{"formula": "Hg2MgZn3SSe5", "sg": "#8", "xc": "HSE", "cell volume per atom [Å³/atom]": 25.1}
{"formula": "NaLiSeO4", "sg": "I-4", "xc": "SevenNet-0 (machine-learned potential)", "cell volume per atom [Å³/atom]": 15.6}
{"formula": "MgCd3S4", "sg": "P-43m", "xc": "SCAN", "cell volume per atom [Å³/atom]": 24.4}
{"formula": "La3Bi2S", "sg": "#164", "xc": "MACE-MPA-0 (machine-learned potential)", "cell volume per atom [Å³/atom]": 32.7}
{"formula": "Cu4NiAgAl6", "sg": "#139", "xc": "GGA-PBEsol", "cell volume per atom [Å³/atom]": 13.2}
{"formula": "Ba3SrCa4Bi4S2", "sg": "#38", "xc": "PET-OMAD-S (machine-learned potential)", "cell volume per atom [Å³/atom]": 34.8}
{"formula": "H4Hg2N2BrCl", "sg": "#25", "xc": "MACE-MPA-0+D3(BJ) (machine-learned potential)", "cell volume per atom [Å³/atom]": 16.3}
{"formula": "ZnCdHg3STe4", "sg": "Cm", "xc": "GGA-PBEsol", "cell volume per atom [Å³/atom]": 31.2}
{"formula": "WCr", "sg": "#221", "xc": "r²SCAN", "cell volume per atom [Å³/atom]": 13.6}
{"formula": "SrMgCu2Ga2", "sg": "P-3m1", "xc": "r²SCAN", "cell volume per atom [Å³/atom]": 19.5}
{"formula": "ZnHg3Ge2Te8", "sg": "#5", "xc": "r²SCAN", "cell volume per atom [Å³/atom]": 32.8}
{"formula": "SrPb2TeSe2", "sg": "#44", "xc": "GGA-PBEsol", "cell volume per atom [Å³/atom]": 30.8}
{"formula": "Sc5BiSe4", "sg": "#71", "xc": "r²SCAN", "cell volume per atom [Å³/atom]": 21.7}
{"formula": "MoRuAl", "sg": "#107", "xc": "r²SCAN+SOC", "cell volume per atom [Å³/atom]": 14.2}
{"formula": "strontium polonide", "sg": "#225", "xc": "GGA-PBEsol", "cell volume per atom [Å³/atom]": 38.6, "experimental value": "volume 39.23 Å³/atom (diffraction)"}
{"formula": "K2MgSnTe4", "sg": "#121", "xc": "r²SCAN", "cell volume per atom [Å³/atom]": 34.9}